Hf3 Rh4 V1 (space group #139), same cell size and shape as Nb3VRh4 | r2SCAN | magnetization M 0.28 μ_B/atom
Bi1 Cs1 Ge1 I6 (space group #149) | HISS | bulk elastic modulus 9 GPa
alpha-GeTe (space group R3m), +3% shear strain between [1-100] and [11-20] | r2SCAN | calculated Eg (direct) 0.829 eV
beta-TaRu, under an applied pressure of 4.5 GPa | r2SCAN-L | V/N 15.7 Å³ per atom [experiment: TaRu (Pm-3m) at ambient pressure: volume = 16.19 Å³/atom (diffraction)]
Mg1 Ni7 (space group #225), biaxial ε∥ = +1%, (001) plane | PET-OMat-S (machine-learned potential) | V/N 11.4 Å³ per atom
VGa2 (space group Fddd) | r2SCAN | E_form -0.09 eV per atom
As1 S2 (space group #12), ε = +2% along [010], all other strain components zero | rev-vdW-DF2 | electron effective mass m* 0.45 m_e
InTaNi2 (space group P4/mmm) | r2SCAN | V/N 15.0 Å³ per atom
Al3 As6 In4 N1 (space group #160), biaxial ε∥ = +3%, (0001) plane | r2SCAN | energy relative to the unstrained structure 18.30 meV/atom | mean in-plane stress (negative in compression) 3.921 GPa
Au1 Cu1 Ni2 Se8 (space group #12), same cell size and shape as Ni2CuAuTe8 | r2SCAN+rVV10 | ⟨dNN⟩ 2.413 Å | mean distance between the selenium site and the 3 closest atoms 2.488 Å
Co1 Fe7 (space group #225) | PBEsol+SOC (remark: doubtful) | magnetization M 0.40 μ_B/atom
Ga6 O1 (space group #166) | PBEsol | second-order elastic constant C44 28.73 GPa | Poisson's ratio (Voigt–Reuss–Hill average) 0.250 | polycrystalline P-wave velocity 4.565 km s⁻¹ | aggregate shear-wave velocity VS 2.636 km s⁻¹ | θD^el 318.9 K
Pb3Hg2S5 (space group C2/m) | N12 | mh* (harmonic average over directions) 0.524 m_e
Al1 In2 O6 Ti1 (space group #146) | LDA | magnetization M 0.08 μ_B/atom
In1 N3 W1 (space group #26) | PBEsol | median of the optical transition energies 3.648 eV
zinc dichloride (ZnCl2), sheet, +0.75% equibiaxial in-plane strain | PBEsol (remark: without LO-TO splitting) | top zone-centre optical mode 275 cm-1
Ir1 Ru5 (space group #65), ε_biax = -3% in the (001) plane, all other strains zero | r2SCAN | average DOS within approximately ±0.2 eV of the Fermi level 0.888 states/eV per atom | energy relative to the unstrained structure 67.85 meV/atom | mean in-plane stress (negative in compression) -28.02 GPa
Co3 Si1 (space group #221), without spin polarization | optB86b-vdW | calculated band gap 0.00 eV [experiment: Co3 Si1 (phase not stated): band gap = 0 eV (metallic, no gap)]
tetrafluoroethene (C2F4) (space group #14), under an applied pressure of 4 GPa | HSE06+D3 | calculated Eg (direct) 6.912 eV
antiperovskite Sr3SnO (space group #221) | PBEsol | arithmetic mean of the Voigt and Reuss shear moduli 38.72 GPa | VRH Young's modulus 91.85 GPa | second-order elastic constant C11 96.01 GPa | second-order elastic constant C12 25.13 GPa | second-order elastic constant C44 41.08 GPa | Poisson's ratio (Voigt–Reuss–Hill average) 0.186
WMo3Se8 (space group P-6m2), -3% biaxial strain in the (0001) plane | MGGAC | mh* (harmonic average over directions) 0.769 m_e
Au2 Mg1 Mn1 (space group #225) | r2SCAN (remark: without LO-TO splitting) | top zone-centre optical mode 247 cm-1
Co1 Ge2 Os1 Y1 (space group #119) | LAK | calculated band gap 0.00 eV
F6 Pd1 Tl2 (space group #164) | BEEF-vdW (remark: without LO-TO splitting) | top zone-centre optical mode 519 cm-1